Calculated properties

| Compound | Symmetry | Case | observed | Theory | Remark | Result |
|---|---|---|---|---|---|---|
| Te2O3F2 | P-1 | sheet, number of layers: 2 | - | HISS+SOC | - | calculated electronic band gap 5.43 eV |
| (11-20)-oriented Au3In3Sn surface | R-3 | 8.2 Å thick film | - | HSE06 hybrid DFT | doubtful | D(E) averaged from about 0.2 eV below to about 0.2 eV above E_F 0.324 states/eV per atom |
| ZnAt2 | I-42d | neutral At-on-Zn antisite (AtZn), 30 atoms/cell | - | HSE06 hybrid DFT | - | average outward breathing displacement of the defect's nearest neighbours 0.626 Å; largest displacement of a host atom 0.638 Å |
| In2GaAl3N6 | Pm | Al-site B (BAl) (site 3 of 3), 1 out of 6 | - | HSE06 hybrid DFT | - | calculated largest energy gap near the Fermi level 2.663 eV; calculated gap between the highest occupied and lowest unoccupied levels 2.663 eV |
| ScHfCu | I4mm | neutral missing Cu atom (VCu), 27 atoms/cell | - | r2SCAN meta-GGA | - | average outward breathing displacement of the defect's nearest neighbours 0.026 Å; largest displacement of a host atom 0.114 Å |
| α′-Ag3In | Pm-3m | V substituting for Ag, 1 in 24 | - | HSE06 hybrid DFT | doubtful | substitutional energy 0.40 eV |
| Ba8Ca | I4/mmm | - | - | HSE12s | - | D(E) averaged from about 0.2 eV below to about 0.2 eV above E_F 1.295 states/eV per atom |
| (11-20)-oriented Zr2GaC surface | R3m | 9.9 Å thick film | - | HISS | - | WF 2.71 eV |
| WMo4Ni | P-1 | - | - | TM | - | D(E) averaged from about 0.4 eV below to about 0.4 eV above E_F 1.039 states/eV per atom |
| Sn2GeS2Se4 | C2/m | - | - | HSE06+D3 | - | unit cell dimension a 14.03 Å; lattice parameter b 3.682 Å; c 8.897 Å; crystal density 5.215 g/cm^3; avg. NN distance r_NN 2.564 Å; ∠(a, c) of the conventional cell 107.1 degrees |
| CuO | P42/mmc | P substituting for O, 25% P | - | r2SCAN meta-GGA | - | D(E) averaged from about 0.4 eV below to about 0.4 eV above E_F 0.314 states/eV per atom |
| Ba5InSi2 | I4/mcm | neutral missing Si atom (VSi), 32-atom supercell, referenced to the pure elements | - | DFT (PBEsol) | - | energy of formation 1.42 eV |
| Ca3SbBr3 | Pm-3m | neutral Br vacancy, 28-atom cell | - | DFT (PBEsol) | - | average outward breathing displacement of the defect's nearest neighbours 0.028 Å; largest displacement of a host atom 0.028 Å |
| KLi2F3 | I4/mmm | - | - | r2SCAN meta-GGA | - | calculated largest energy gap near the Fermi level 8.049 eV; calculated gap between the highest occupied and lowest unoccupied levels 8.049 eV |
| LiO | Pnma | (110) surface, 7.9 Å film | bulk LiO (P63/mmc): optical gap 3.0 eV (powder, 295 K, UV/Vis diffuse reflectance) | HSE12s | - | calculated electronic band gap 4.54 eV |
| ordered Hf0.5Zr0.5Ge | R-3m | neutral Zr-on-Hf antisite (ZrHf), 28-atom supercell, referenced to the pure elements | - | HSE06 hybrid DFT | doubtful: it includes the strain energy of another functional's geometry | energy of formation -0.36 eV |
| (11-20)-oriented potassium lanthanum sulfide surface | R-3m | 4.2 Å thick film | - | r2SCAN meta-GGA | - | surface energy 0.60 J/m2 |
| (010)-oriented Rb2AgTaS4 surface | Fddd | 16.9 Å thick film | - | HSEsol | - | ionization energy 5.49 eV |
| ordered ZnGe0.5Si0.5As2 | P1 | - | - | r2SCAN meta-GGA | - | unit cell dimension a 6.868 Å; lattice parameter b 6.878 Å; c 7.960 Å; crystal density 4.976 g/cm^3; avg. NN distance r_NN 2.377 Å; mean separation ⟨d⟩ between germanium and its 4 closest neighbors 2.467 Å |
| (100)-oriented TaNb2C3 surface | P4/nmm | 9.4 Å thick film | - | optB88-vdW | - | calculated electronic band gap 0.00 eV |
| (010)-oriented ordered Cd0.8Hg0.2Se0.4Te0.6 surface | R3m | 9.0 Å thick film | - | r2SCAN+D3(BJ) | - | ionization energy 5.58 eV |
| AgBiSF2 | Cmcm | (100) surface, 7.6 Å film | - | HSE03 | - | electron affinity 3.07 eV |
| (100)-oriented Ta4AlSi surface | I422 | 12.4 Å thick film | - | HSE06 hybrid DFT | - | WF 3.71 eV |
| dinickel silicide | P-62m | - | Ni2Si (P63/mmc): volume 10.22 Å³/atom (diffraction) | HSEsol | doubtful: it relaxed to a cell whose proportions differ from the given one's by over 8% | volume per atom 10.5 Å3/atom |